| Crystal | Space group | Functional | Remark | Result | experimental value |
|---|---|---|---|---|---|
| YScZn | I4mm | DFT-r2SCAN | - | partial DOS of Y 4d states at EF per eV and Y atom 0.98; partial DOS of Sc 3d states at EF per eV and Sc atom 1.07; partial DOS of Zn 3d states at EF per eV and Zn atom 0.013 | - |
| Ti3IrAl2N | Fd-3m | DFT-r2SCAN | - | average QTAIM charge of Ti 1.35 e; average QTAIM charge of Ir -4.40 e; average QTAIM charge of Al 1.13 e; average QTAIM charge of N -1.91 e | - |
| orthorhombic CsPbBr3 | - | r²SCAN+rVV10 shifted to the HSE06 gap | - | calculated optical absorption onset relative to Eg 0.09 eV; direct absorption onset at α = 10 μm⁻¹ 3.40 eV; absorption coefficient at 589 nm from direct transitions 0.00 per μm; ideal solar cell efficiency for a 0.5 μm thick absorber with direct absorption only 8.2 % | - |
| Ca2Ni7 | R-3m | DFT-r2SCAN | - | average Bader volume per Ca atom 12.3 Å^3; average Bader volume per Ni atom 14.4 Å^3 | - |
| AcH3F6 | R3m | DFT-HSE06 | - | calculated band gap 9.48 eV | - |
| KCdSb | Pnma | r²SCAN+rVV10 | - | electron occupation of the 3p subshell per potassium atom 6.0; centre of gravity of the occupied K 3p states with respect to the top of the valence band -14.75 eV; electron occupation of the 4d subshell per cadmium atom 10; centre of gravity of the occupied Cd 4d states with respect to the top of the valence band -8.94 eV; electron occupation of the 5s subshell per antimony atom 1.8; centre of gravity of the occupied Sb 5s states with respect to the top of the valence band -8.94 eV | - |
| Pt2ZnAl2 | P4/mbm | DFT-r2SCAN | - | formation energy -0.81 eV per atom | - |
| TiPd12Sn3 | P4/mmm | DFT-r2SCAN | - | DOS at EF with SOC 0.24 per eV per atom | - |
| W11MoO36 | Pmmm | DFT-HSE06 | - | calculated band gap 1.59 eV | - |
| LiMg2NpO6 | R3 | DFT-r2SCAN | - | basal-plane hole effective mass 2.8 m0; hole effective mass along c 2.4 m0 | - |
| Rb2AcPuS4 | P2/m | r²SCAN+rVV10 | - | formation energy -2.05 eV per atom | - |
| Ca5Y3Se8 | R-3m | r²SCAN+rVV10 | - | average QTAIM charge of Ca 1.44 e; average QTAIM charge of Y 1.78 e; average QTAIM charge of Se -1.57 e | - |
| C28H22Ag2Cl2O8 | P-1 | r²SCAN+rVV10 | - | Ag-site Vzz 7.20 ×10²¹ V/m²; η of the EFG at Ag 0.62; Cl-site Vzz 1.45 ×10²¹ V/m²; η of the EFG at Cl 0.37; magnitude of the Cl quadrupole coupling constant 2.86 MHz; highest Cl NQR frequency 1.46 MHz | - |
| Ru4Ga3B2 | P4/mmm | DFT-r2SCAN | - | ρλ along the worst axis 32.1 ×10⁻¹⁶ Ω m² | - |
| Pd4Ag3 | I4/mmm | DFT-r2SCAN | - | unscreened Drude plasma frequency ħω_p 6.01 eV; lowest of the three principal unscreened plasma energies 5.53 eV; −ε1/ε2 at 633 nm 0.52; solar absorptance at zero transmittance 32 %; luminous transmittance of a 10 nm thick film 27 %; spectral width of the indefinite-permittivity range 0.00 eV | - |
| Pr4B4O11F2 | C2/c | DFT-r2SCAN | - | average Bader volume per Pr atom 16.2 Å^3; average Bader volume per B atom 1.3 Å^3; average Bader volume per O atom 12.5 Å^3; average Bader volume per F atom 12.6 Å^3 | - |
| CaFe4(PO4)4 | P-1 | r²SCAN+U | - | average QTAIM charge of Ca 1.65 e; average QTAIM charge of Fe 1.76 e; average QTAIM charge of P 3.89 e; average QTAIM charge of O -1.52 e | - |
| Ce4C2I2Br3 | C2/m | r²SCAN+rVV10 | - | cell volume per atom 29.0 Å3/atom | - |
| MnNiRhSn | F-43m | DFT-r2SCAN | - | logarithmic volume derivative of the magnetic moment 0.60; bulk modulus 162 GPa | - |
| AgCrO4 | P21/c | DFT-r2SCAN | - | energy above the convex hull 92 meV atom⁻¹; atomization energy per atom 4.13 eV per atom; D_calc 4.43 g/cc | - |
| Sc3PtO | Cmcm | DFT-r2SCAN | - | R at λ = 450 nm 31 %; R at λ = 550 nm 48 %; R at λ = 633 nm 51 %; R at λ = 650 nm 51 % | - |
| CaW2B6 | Immm | DFT-r2SCAN | - | second-order elastic constant C44 163 GPa; second-order elastic constant C55 184 GPa; second-order elastic constant C66 212 GPa | - |
| Co2Ni4Cu | R-3m | DFT-r2SCAN | - | saturation magnetization 1.01 T; Fermi-level spin polarization -69 % | - |
| Eu3(BO3)2 | C2/c | DFT-r2SCAN | - | cell volume per atom 13.5 Å3/atom | Eu3(BO3)2 (R-3c): volume 13.54 Å³/atom (diffraction) |
| Sc3PtGa2Al3 | P-62m | DFT-r2SCAN | - | CIELAB lightness L* 79; a* value -3; yellowness (b*) 6; chroma C* 6 | - |
| C2H6MnO6 | P21/c | r²SCAN+U+rVV10 | - | formation energy -1.18 eV per atom | - |
| Ti2VTe4 | Cm | DFT-r2SCAN | - | second-order elastic constant C11 95.3 GPa; second-order elastic constant C12 29.1 GPa; second-order elastic constant C13 21.6 GPa; second-order elastic constant C22 82.4 GPa; second-order elastic constant C23 36.5 GPa; second-order elastic constant C33 104 GPa | - |
| Ho3Rh9Sn3Si2 | P-62m | DFT-r2SCAN | metallic, and in good metals electrons carry most of the heat | electronic heat conductivity λe at 300 K by the Wiedemann–Franz–Lorenz law 20 W m-1 K-1; K/μ 2.15; longitudinal wave velocity 5.08 km s⁻¹; transverse acoustic velocity 2.72 km s⁻¹; Debye velocity 3.04 km s⁻¹; Debye temperature θD 354 K; minimum lattice thermal conductivity κ_min 0.90 W m-1 K-1 | - |
| VWF6 | R-3 | r²SCAN+U | - | cell volume per atom 13.6 Å3/atom | - |
| V2CoNiIr2Al2 | P-4m2 | DFT-r2SCAN | metallic, and in good metals electrons carry most of the heat | K/μ 3.14; longitudinal wave velocity 5.51 km s⁻¹; transverse acoustic velocity 2.61 km s⁻¹; Debye velocity 2.93 km s⁻¹; Debye temperature θD 372 K; minimum lattice thermal conductivity κ_min 1.1 W m-1 K-1 | - |
| Ca2Cu3AuAs4 | P-4m2 | DFT-r2SCAN | - | cell volume per atom 18.4 Å3/atom | - |
| LaFeNi | Imma | DFT-r2SCAN | - | modulus of elasticity in shear 26.9 GPa; E-modulus 73.1 GPa; Poisson ratio (ν) 0.36; D_calc 8.05 g/cc; bulk modulus 85.8 GPa; universal anisotropy index A^U 0.80 | - |